Measurements on TiCo (Pm-3m) find a bulk modulus of 154 GPa. When B2 TiCo (space group Pm-3m) is calculated with DFT (PBE), the compression modulus is 164 GPa. When orthorhombic Pb3SnTe4 (space group Cmmm, No. 65) is calculated with DFT-LDA, the compression modulus is 49 GPa.